Calculated properties

CoAg<sub>2</sub>Cu<sub>2</sub> [I4/mmm, no. 139], +2% biaxial strain in the (001) plane, other dimensions held | mTASK | electronic density of states near the Fermi level (within about 0.2 eV): 0.370 states/eV per atom | spin polarisation near the Fermi level: -32.27 % | largest atomic spin magnetic moment: 2.038 Bohr magnetons
antiperovskite Sr3SnO [Pm-3m], -2% biaxial strain in the (001) plane | DFT-LDA | mean atomic volume: 25 Å^3/atom
Mo<sub>3</sub>NbAl<sub>2</sub>N<sub>2</sub> [P3m1, no. 156] | GGA-PBEsol | optical reflectance for 589 nm light: 49.29 % | 589 nm refractive index: 3.625 | k (589 nm): 2.684 | 193 nm refractive index: 1.891 | k (193 nm): 2.570
BaCaAsH [P63mc] | HSE | E<sub>form</sub>: -1.0 eV per atom
Si<sub>2</sub>H<sub>2</sub>Cl<sub>4</sub> [P2<sub>1</sub>/c, no. 14], at 4 GPa | rVV10 | mean atomic volume: 18 Å^3/atom
Lu<sub>2</sub>ZnSi [P4/mmm, no. 123] | r²SCAN | mean atomic volume: 20 Å^3/atom
Sc4Pt3Zn [P4/mmm] | MACE-MPA-0 (machine-learned potential) | B<sub>0</sub>: 112 GPa
NiCuIn<sub>2</sub> [P-6m2, no. 187] | HSE | E<sub>form</sub>: 0.1 eV per atom
lead manganese tungstate [C2/m, no. 12] | GGA-PBEsol | largest atomic spin magnetic moment: 4.342 Bohr magnetons
ordered BaZnSe<sub>1.5</sub>S<sub>0.5</sub> [Pm, no. 6] | vdW-DF-cx | calculated energy band gap: 2.0 eV
C12H14N4O2 [P21/c], at 3 GPa | HSE06+D3 | mean atomic volume: 8 Å^3/atom; vs measured: C12H14N4O2 (P21/c) at ambient pressure: volume = 9.33 Å³/atom (288 K, diffraction)
SnPtO<sub>4</sub> [I4<sub>1</sub>md, no. 109] | GGA-PBEsol (remark: without LO-TO splitting) | top zone-centre optical mode: 768 cm⁻¹
Pd<sub>3</sub>Al<sub>2</sub>Sn<sub>3</sub> [R-3m, no. 166] | SOGGA11 | E<sub>form</sub>: -0.3 eV per atom
VReFe4 [F-43m], -1% biaxial strain in the (001) plane | r²SCAN (remark: doubtful) | orbital moment of the most magnetic element: 0.065 Bohr magnetons | E<sub>strained</sub> − E<sub>unstrained</sub>: 2.899 meV per atom | average in-plane normal stress (+ tensile, − compressive): -3.410 GPa
MgRh5P [P4/mmm] | WC | calculated energy band gap: 0.0 eV
SrMnAl<sub>6</sub> [P4/mmm, no. 123] | GGA-PBEsol | cell length a: 4.223 Å | unit-cell edge length c: 8.737 Å | density: 3.244 g/cc | nearest-neighbor distance averaged over all atoms: 2.638 Å
Mo<sub>2</sub>ReSnS<sub>8</sub> [Pmm2, no. 25], Pmm2 order with 57% unlike pairs | HSEsol | electronic density of states near the Fermi level (within about 0.4 eV): 0.195 states/eV per atom
cubic potassium tantalate | DFT-LDA | calculated energy band gap: 2.1 eV; vs measured: band gap = 3.5 eV (n-type)
Rb<sub>2</sub>SrSn<sub>2</sub>S<sub>4</sub> [C2/m, no. 12] | HSE | calculated E<sub>g</sub> (direct): 1.474 eV
Zn<sub>3</sub>GeS<sub>2</sub>Se<sub>2</sub> [Cmmm, no. 65] | GGA-PBEsol | elastic Debye temperature θ<sub>D</sub>: 349.2 K
Sn<sub>3</sub>AsO<sub>4</sub>F<sub>3</sub> [R3, no. 146] | SevenNet-0 (machine-learned potential) | G<sub>H</sub>: 9.78 GPa | polycrystalline Young's modulus (Hill): 21.79 GPa | polycrystalline Poisson's ratio ν (Hill average): 0.114 | longitudinal acoustic velocity (polycrystalline average): 2.312 km s⁻¹ | speed of sound (shear waves, polycrystal): 1.526 km s⁻¹ | elastic Debye temperature θ<sub>D</sub>: 183.7 K
Fe<sub>6</sub>GaTl [P4/mmm, no. 123] | GGA-PBEsol | second-order elastic constant C<sub>13</sub>: 159.1 GPa | second-order elastic constant C<sub>33</sub>: 214.7 GPa | second-order elastic constant C<sub>44</sub>: 119.6 GPa | largest atomic spin magnetic moment: 2.463 Bohr magnetons | polycrystalline Poisson's ratio ν (Hill average): 0.325
Ti3WCu3 [R3m] | GGA-PBEsol | calculated energy band gap: 0.0 eV
RbVBr<sub>3</sub> [P6<sub>3</sub>/mmc, no. 194], +0.75% uniaxial strain along [1-100] | GGA-PBEsol | largest atomic spin magnetic moment: 2.590 Bohr magnetons | E<sub>strained</sub> − E<sub>unstrained</sub>: 0.112 meV per atom | tension-positive uniaxial stress: 0.191 GPa; vs measured: unstrained RbVBr3 (hexagonal, P63/mmc): ordered moment = 1.5 μB (for V, extrapolated to 0 K)
Au<sub>3</sub>Ni<sub>4</sub> [C2/m, no. 12] | r²SCAN | mean distance between the gold site and the 12 closest atoms: 2.702 Å
ordered Bi<sub>2</sub>S<sub>0.5</sub>Se<sub>0.5</sub>Te<sub>2</sub> [R3m, no. 160], +2% uniaxial strain along [11-20] | r2SCAN+rVV10 | mean strain normal to the load axis: -0.690 %
Ga2In4AsSb5 [Pmm2] | MACE-MPA-0 (machine-learned potential) | E<sub>form</sub>: -0.1 eV per atom
Fe<sub>4</sub>CoIn<sub>5</sub> [P4/mmm, no. 123] | GGA-PBEsol (remark: doubtful) | density: 9.343 g/cc | nearest-neighbor distance averaged over all atoms: 2.696 Å | cell length a: 3.084 Å | unit-cell edge length c: 16.00 Å | mean distance between the indium site and the 8 closest atoms: 2.705 Å
zirconia [Pca2<sub>1</sub>, no. 29], +3% biaxial strain in the (010) plane, other dimensions held | GGA-PBEsol | hole effective mass m<sub>h</sub>* harmonically averaged over directions: 2.162 m₀ | E<sub>strained</sub> − E<sub>unstrained</sub>: 25.66 meV per atom | average in-plane normal stress (+ tensile, − compressive): 11.22 GPa
Lu<sub>4</sub>Sb<sub>2</sub>BiAs [R-3m, no. 166], R-3m order with 20% unlike pairs | GGA-PBEsol | E<sub>form</sub>: -1.1 eV per atom
C16H11IO [P1], at 2 GPa | r2SCAN+D3(BJ) | cell length a: 3.774 Å | b-axis lattice constant: 6.855 Å | unit-cell edge length c: 11.45 Å | density: 2.091 g/cc | nearest-neighbor distance averaged over all atoms: 1.179 Å | minimum first-shell coordination distance d<sub>min</sub> of C: 1.077 Å
ordered Zr<sub>0.5</sub>Ti<sub>0.5</sub>NiSi [P-4m2, no. 115], on the lattice of ZrTiPt2Si2 | HSE | B<sub>0</sub>: 75 GPa